r²SCAN+rVV10 predicts that CaGa2S2Se2 in Cccm, No. 66 (constrained to the SrGa2S2Se2 lattice) has a calculated band gap of 2.54 eV. HSE03 predicts that Pb2GeSn in P3m1, No. 156 has a density of states within about 0.2 eV of the Fermi level of 0.131 states/eV per atom. HSE predicts that KCdP in P-6m2 has a calculated band gap of 0.85 eV. RPA@r²SCAN gives Ti4SiC3 in Pm-3m a formation energy of -0.38 eV/atom. PET-OMat-S (machine-learned potential) gives gallium arsenide in P4_2/mnm, No. 136 ((001) in-plane biaxial strain of +3.6%) a lowest optical phonon at the zone centre (negative if imaginary) of 37.76 cm⁻¹. MACE-MPA-0 (machine-learned potential) gives Pd6Te3Se in R3 a volume of 21.2 Å³/atom. HSE gives Ga2AlPAs2 in P3m1, No. 156 a calculated smallest direct gap of 1.988 eV, a hole mass (harmonic mean over directions) of 0.195 m_e, a shear modulus (Hill average) of 49.37 GPa, a Young's modulus (Hill average) of 122.7 GPa, an elastic constant C11 of 154.2 GPa and an elastic constant C12 of 46.60 GPa. r²SCAN predicts that NbRhSn in F-43m, No. 216 has a lattice constant a of 6.168 Å, a density of 8.902 g/cm³, a mean distance to the nearest neighbour of 2.671 Å, a shortest distance from Rh to its first shell of neighbours of 2.671 Å and a longest distance from Rh to its first shell of neighbours of 2.671 Å. As measured, it has a = 6.132 Å (MgAgAs type) and a density of 9.06 g/cm³ (AgAsMg type, powder, X-ray density). HSE predicts that eta-manganese(II) nitride in I4/mmm, No. 139 (ε_[001] = -1.6%, uniaxial) has a density of states within about 0.4 eV of the Fermi level of 0.152 states/eV per atom, a largest spin moment on one atom of 3.900 μB, an energy relative to the unstrained cell of 3.202 meV/atom and a uniaxial stress, positive in tension of -5.605 GPa. In the lab, unstrained Mn3N2 (I4/mmm) shows an ordered moment of 3.4 μB (for Mn, 11 K, neutron powder diffraction). GGA-PBEsol predicts that calcium zirconate in R3c, No. 161 (remark: doubtful) has a hole mass (harmonic mean over directions) of 2.030 m_e. SevenNet-l3i5 (machine-learned potential) predicts that Ta2Mo in P-3m1 has an elastic constant C44 of 40.47 GPa, a Poisson's ratio (Hill average) of 0.409, a longitudinal speed of sound in a polycrystal of 4.355 km/s, a transverse speed of sound in a polycrystal of 1.712 km/s and an elastic Debye temperature of 223.1 K. AM05 gives Sr4ZnTl in P4/mmm, No. 123 (remark: without LO-TO splitting) a highest zone-center phonon frequency of 119 cm-1. r²SCAN predicts that Ta2GaC MAX phase in P63/mmc (+2.4% uniaxial strain along [1-100], other dimensions held) (remark: without LO-TO splitting) has a highest zone-center phonon frequency of 662 cm-1. r²SCAN predicts that InAl2As3 in Imm2, No. 44 ((001) in-plane biaxial strain of -3.6%) (remark: without LO-TO splitting) has a highest zone-center phonon frequency of 378 cm-1. GGA-PBEsol predicts that CaCu4In in F-43m, No. 216 (ε_[001] = +0.75%, uniaxial) has a density of states within about 0.2 eV of the Fermi level of 0.478 states/eV per atom, an energy relative to the unstrained cell of 0.274 meV/atom and a uniaxial stress, positive in tension of 0.758 GPa. PET-OMat-S (machine-learned potential) predicts that MgRhCu2 in P4/mmm, No. 123 has a lowest optical phonon at the zone centre (negative if imaginary) of 156.8 cm⁻¹.